Task: estimate the r2SCAN meta-GGA result for LaPd (space group Cmcm).
Answer: volume 26 Å^3/atom

Task: estimate the r2SCAN+rVV10 result for tetragonal Sn4O(PO4)2 (space group I41/a, #88).
Answer: volume 19 Å^3/atom

Q: What does r2SCAN meta-GGA give for hexagonal Na2Zn3As2Te (space group P63mc, #186)?
A: The volume is 23 Å^3/atom.

Q: What does r2SCAN+rVV10 give for tetragonal BiF5 (bismuth pentafluoride) (space group I4/m, #87)?
A: The theoretical density is 5.99 g cm⁻³, the energy relative to competing phases is -120 meV per atom and the atomization energy per atom is 3.14 eV/atom.
Measurements on it find a density of 5.55 g/cm³ (298 K).

Q: What does G0W0 from r2SCAN (with r2SCAN's spin-orbit coupling added) give for orthorhombic PtSnS (space group Pca21, #29)?
A: The calculated min. direct gap (G0W0, incl. SOC) is 1.22 eV and the calculated energy difference between the lowest direct and fundamental quasiparticle gaps (G₀W₀ including spin–orbit coupling) is 0.18 eV.

Q: What does r2SCAN+rVV10, for one domain at 0 K give for wurtzite ZnO (space group P63mc)?
A: The unsigned longitudinal piezoelectric modulus d in the c direction is 12.9 pC/N.

Task: estimate the Boltzmann equation in r2SCAN result for ZnGa2S4 (space group P-42m).
Answer: Tr(κL)/3 at 300 K from DFT (r2SCAN) and the Boltzmann transport equation 15.90 W m⁻¹ K⁻¹

Q: What does rev-vdW-DF2 give for orthorhombic ordered Sr1.5Ca0.5TlN (space group Amm2, #38)?
A: The formation energy per atom is -0.7 eV/atom.

Task: estimate the r2SCAN+U+rVV10, averaged at 300 K result for rhombohedral InCrO3 (space group R-3, #148).
Answer: mean hole effective mass mh* 2.35 m₀

Task: estimate the DFT (PBEsol) result for L12 ZrRh3.
Answer: superconducting coherence length in the clean limit 1697 nm, λ⟨ω²⟩ 156 meV², London magnetic penetration depth of the defect-free crystal 38 nm and Allen–Dynes logarithmic average frequency 19.1 meV

Task: estimate the HSE06 with spin-orbit coupling result for tetragonal Hg2SnF4 (space group I4/mmm, #139).
Answer: signed inversion gap at the HSE06 level (positive if normal, negative if inverted) -2.38 eV, energy gap Eg from HSE06 with spin-orbit interaction 0.00 eV and topological energy gap from the HSE06 hybrid functional 0.00 eV

Task: estimate the HSE06 hybrid DFT result for orthorhombic CsSbO(OH)4 (space group I222, #23).
Answer: formation energy per atom -1.3 eV/atom

Task: estimate the RPBE result for Li2AuSb (space group F-43m) (compare: mixture).
Answer: electronic band gap from the Hammer–Hansen–Nørskov (RPBE) functional 0.00 eV

Task: estimate the r2SCAN meta-GGA result for orthorhombic CaSn2O5 (space group Cmcm, #63).
Answer: theoretical density 5.21 g cm⁻³, energy relative to competing phases 98 meV per atom and atomization energy per atom 5.02 eV/atom

Q: What does r2SCAN meta-GGA give for GaS (space group Pnnm)?
A: The volume is 23 Å^3/atom.
Experimentally, GaS (P63/mmc) has a volume of 21.57 Å³/atom (diffraction).

Q: What does r2SCAN meta-GGA give for hexagonal MgBeC (space group P63/mmc, #194)?
A: The theoretical density is 2.64 g cm⁻³ and the atomization energy per atom is 4.34 eV/atom.